Simulation summary

## Ba2ZnSe2F2 in P-4m2
r2SCAN results
average QTAIM atomic volume of Ba: 24.6 Å3
average QTAIM atomic volume of Zn: 14.9 Å3
average QTAIM atomic volume of Se: 35.3 Å3
average QTAIM atomic volume of F: 14.8 Å3

## Li3Pb2NpS6 in C2/m
r2SCAN shifted to the HSE06 gap results
index of refraction at 589 nm for light polarized 3° from the c-axis: 3.00
n(589 nm) nearly ⊥ bc: 3.12
refractive index n_b at 589 nm: 3.34

## Na4Fe3AlO8 in P1
r2SCAN+U results
d_NN(Al–O): 1.77 Å
d_NN(Fe–O): 1.86 Å
d_NN(Na–O): 2.28 Å

## Y2Co7B3 in P6/mmm
r2SCAN results
net magnetic moment μ: 0.47 Bohr magnetons per atom
experiment: saturation moment per atom = 0.1767 μB (polycrystal, 4.2 K, magnetisation to 9 T)

## NaPaAs2 in R-3m
r2SCAN+rVV10 shifted to the HSE06 gap results
calculated absorption onset relative to the band gap: 0.10 eV
direct absorption edge (α = 10 μm⁻¹): 1.96 eV
direct contribution to the absorption coefficient at 589 nm: 25 per μm
photovoltaic efficiency limit of a 0.5 μm film from direct optical transitions: 23.9 %

## Y2Au2Sn in P4/mbm
r2SCAN results
Y 4d PDOS per atom integrated over occupied states: 2.1
centre of gravity of the occupied Y 4d states with respect to the Fermi energy: -2.76 eV
Au 5d PDOS per atom integrated over occupied states: 9.6
centre of gravity of the occupied Au 5d states with respect to the Fermi energy: -5.27 eV
Sn 5s PDOS per atom integrated over occupied states: 1.5
centre of gravity of the occupied Sn 5s states with respect to the Fermi energy: -7.50 eV

## TiNi5As in P4/mmm
r2SCAN results
calculated bandgap: 0.00 eV

## Zr2Fe3Rh in P6_3/mmc
r2SCAN results
CIELAB lightness: 82
a*: 1
CIE 1976 b* coordinate: 0.00
C* (CIELAB color): 1

## NiTcBr6 in P-31m
HSE06 results
maximum absolute local magnetic moment on Tc (atomic-sphere integration): 2.26 Bohr magnetons
maximum absolute local magnetic moment on Ni (atomic-sphere integration): 1.59 Bohr magnetons

## C16H15BrN2O2 in P2_1
r2SCAN+rVV10 results
d_NN(H–O): 1.01 Å
d_NN(C–H): 1.08 Å
d_NN(C–N): 1.29 Å
d_NN(C–O): 1.33 Å
shortest C–C bond length: 1.38 Å
d_NN(O–N): 1.39 Å

## Ca2Ni3ZnP4 in P-4m2
r2SCAN results
Im ε_inter at ħω = 0.5 eV: 65
Im ε_inter at ħω = 0.75 eV: 37
Im ε_inter at ħω = 1 eV: 28
Im ε_inter at ħω = 1.25 eV: 16
Im ε_inter at ħω = 1.5 eV: 10
Im ε_inter at ħω = 2 eV: 7.8

## CaCuO2 in C2/m
r2SCAN+U results
average QTAIM atomic volume of Ca: 11.0 Å3
average QTAIM atomic volume of Cu: 11.2 Å3
average QTAIM atomic volume of O: 13.2 Å3